First-principles data

Ti3W (Immm, No. 71) / HSEsol+SOC / calculated band gap: 0.00 eV
GdSiO (C2/m, No. 12), +2% uniaxial strain along [11-20] / HSE06 hybrid DFT / calculated band gap: 0.89 eV
HfZrTi2Ni4Ge4 (Pm, No. 6) / N12-SX (remark: doubtful: the k-points may have missed a band edge, or a crossing of bands) / calculated band gap: 0.82 eV
RuNi (P4/nmm, No. 129) / PBEsol+DMFT / calculated band gap: 0.00 eV
Pd8Te (I4/mmm, No. 139), -1% uniaxial strain along [001] / HSE06 hybrid DFT / calculated band gap: 0.00 eV
ZrSn2S3Se3 (P3m1) / rev-vdW-DF2 / calculated band gap: 0.53 eV
Sn2TiS2Se4 (P-3m1, No. 164), +3% biaxial strain in the (0001) plane / HSE06+D3(BJ) / calculated band gap: 0.69 eV
InGa3N4 (Amm2, No. 38) / HSE06 hybrid DFT / calculated band gap: 1.97 eV [expt.: InGa3N4 (alloy, P63mc): band gap = 2.55 eV (film, 105 nm, 295 K, optical transmission)]
MgLaZn2Ge2 (P-3m1) / BLYP / calculated band gap: 0.00 eV
CdSiPAs (I212121) / r2SCAN meta-GGA / calculated band gap: 1.50 eV
In2BP3 (I-4m2, No. 119) / HSE06 hybrid DFT / calculated band gap: 1.07 eV
Ti3Pd5 (P4/mmm, No. 123), +3% biaxial strain in the (001) plane, other dimensions held / HISS / calculated band gap: 0.00 eV
Bi2STeCl2 (P3m1, No. 156), -1% uniaxial strain along [0001] / MGGAC / calculated band gap: 1.59 eV
InS (Pnnm), +0.5% biaxial strain in the (001) plane / DFT (PBEsol) / calculated band gap: 0.79 eV [expt.: unstrained InS (β, orthorhombic, Pnnm): band gap = 2.07 eV (indirect)]
Rb2Cd2F4BrCl (I4mm, No. 107) / DD-RSH-CAM / calculated band gap: 7.06 eV
Heusler TiCo2Al (Fm-3m), +2% uniaxial strain along [110] / HSE06 hybrid DFT (remark: doubtful) / calculated band gap: 0.00 eV